DFT results

Ag-Cu-Bi compound AgCu₂Bi₄ (R3̄m, no. 166); HSE06; volume: 25 Å³/atom
Mg-Gd-Cu compound Mg₂GdCu (I4/mmm, no. 139); MACE-MPA-0 (machine-learned potential); volume: 21 Å³/atom
ordered Pb₂SnSe₂.₅Te₀.₅ (P3m1, no. 156), at 2 GPa; CAM-B3LYP+SOC; volume: 30 Å³/atom
BaRu3Ni2 (P6/mmm); PET-OMat-S (machine-learned potential); volume: 17 Å³/atom
ScAg5As (P4/mmm); r²SCAN+SOC; volume: 19 Å³/atom
Hf₂TiSiO₈ (Cmm2, no. 35); PBEsol; volume: 11 Å³/atom
V2SiP2S2 (P-6m2); PBEsol; volume: 16 Å³/atom
ordered Ca₂Sn₀.₅Si₀.₅O₄ (Cmmm, no. 65); r2SCAN; volume: 12 Å³/atom
CS₂ (Pnma, no. 62); HSE06+D3; volume: 30 Å³/atom
TlMgSbBr₆ (P3̄1c, no. 163); PET-OMat-S (machine-learned potential); volume: 37 Å³/atom
MgCu₂HfSe₄ (magnesium copper hafnium selenide) (I4̄, no. 82); PBEsol; volume: 23 Å³/atom
In2AlGa2P4As (Cm), -2.4% uniaxial strain along [100]; PBEsol; volume: 22 Å³/atom
Co4CuSe8 (F-43m), +2.4% uniaxial strain along [001]; PET-OMat-S (machine-learned potential); volume: 19 Å³/atom
Mg4SiGeO8 (F-43m), -0.75% biaxial strain in the (001) plane; rigid-ion Morse (force field); volume: 10 Å³/atom
RbZn₂Br₅ (rubidium zinc bromide) (C2, no. 5); PBEsol; volume: 32 Å³/atom
Nb-W-Mn compound NbWMn₄ (P3̄m1, no. 164), (0001)-plane biaxial strain: +2%; r2SCAN; volume: 13 Å³/atom
B₅PAs₃Sb (R3m, no. 160), (101̄0)-plane biaxial strain: +2%; PBEsol; volume: 15 Å³/atom
Mo-Ru compound MoRu₃ (Pmm2, no. 25), uniaxially strained by -1% along [010]; PBEsol; volume: 14 Å³/atom
GaAl₂B₂Sb₅ (R3m, no. 160), R3m ordering, 20% unlike pairs; PET-OMAD-S (machine-learned potential); volume: 24 Å³/atom
La4BiS7 (P-4m2), at 3 GPa; r2SCAN; volume: 23 Å³/atom
LaPtGaSi (lanthanum platinum gallium silicide) (Cmcm, no. 63); PET-OMat-S (machine-learned potential); volume: 21 Å³/atom
BaAg₂SiS₃Se (P1, no. 1); SG4; volume: 23 Å³/atom
Nb-Mo compound Nb₇Mo (P4/mmm, no. 123), (110)-plane biaxial strain: +1.5%; PBEsol; volume: 17 Å³/atom
cotunnite-type SnCl2 (Pnma), started as P21/c; rev-vdW-DF2; volume: 26 Å³/atom; vs measured: volume 26.49 Å³/atom (diffraction)